DFT results

Within PET-OMat-S (machine-learned potential), scheelite CaWO4 (+2% biaxial strain in the (100) plane) (remark: doubtful: this method may have relaxed the cell to another structure than the given one) is found to have a total energy per atom referenced to zero strain of -3.812 meV/atom and an avg. in-plane stress (+ = tension) of 0.081 GPa.
orthorhombic K3AgH4 (Imm2) was studied in hybrid DFT (HSE06) (remark: doubtful), where its hole effective mass (harmonic mean over directions) equals 1.433 m0.
trigonal Be3Hg2Zn3S8 (P3m1) was studied in BEEF-vdW, where its calculated band gap equals 1.3 eV.
Ge5SnS5Se (P3m1) (at 4.5 GPa) was studied in DFT (LDA), where its volume equals 19 Å³ per atom.
Within DFT (r2SCAN), Ca4Mn3Zn (Pmm2) (at 1.5 GPa) is found to have a longest Zn bond length in the first coordination shell of 2.662 Å and a volume strain ε_V of -4.938 %.
tetragonal Mg (I4/mmm) was studied in r2SCAN+rVV10, where its volume equals 22 Å³ per atom. Experiment gives Mg (P63/mmc) a volume of 23.24 Å³/atom (diffraction).
Ta2MoTe6 (P-6m2) was studied in rev-vdW-DF2, where its volume equals 27 Å³ per atom.
AlB2-type WB2 was studied in DFT (r2SCAN) (remark: doubtful: it includes the strain energy of another functional's geometry), where its enthalpy of formation equals 0.0 eV per atom.
orthorhombic ordered Sn0.5Si2.5C (Pmm2) (+5.4% shear strain between [010] and [100]) was studied in DFT (PBEsol) (remark: doubtful), where its imaginary part of the refractive index at 589 nm equals 4.413.
Within hybrid DFT (HSE06), monoclinic BeAg2SiS4 (C2) (C2 order) is found to have an energy per atom referenced to the I-4 atomic arrangement of 100.4 meV/atom.
monoclinic ordered Al3Te3.5Se0.5 (Pm) (at 1.5 GPa) was studied in vdW-DF-cx (remark: doubtful: the average over energy may be far from the value at the Fermi level itself, and can even change the other way), where its DOS near E_F (about ±0.4 eV) equals 0.195 states/eV per atom.
RbPbBi (P63mc) (+1% biaxial strain in the (11-20) plane) was studied in DFT (PBEsol), where its volume equals 42 Å³ per atom.
Within PET-OMat-S (machine-learned potential), cubic MnFeRhGe (F-43m) (-1.6% biaxial strain in the (111) plane) is found to have a volume of 13 Å³ per atom.
Cs3RhH6 (Fm-3m) was studied in PET-MAD-S 1.6 (machine-learned potential) (remark: without LO-TO splitting), where its highest-frequency Γ mode without LO–TO splitting equals 1871 cm^-1.
K3SbO4 (P-43n) (-3% biaxial strain in the (001) plane) was studied in BLYP+D3 (remark: doubtful), where its hole effective mass (harmonic mean over directions) equals 5.334 m0.
cubic Sr3NiO4 (Pm-3m) (on the lattice of Sr3PbO4) was studied in LC-ωPBE, where its highest spin magnetic moment among all atomic sites equals 1.776 μ_B.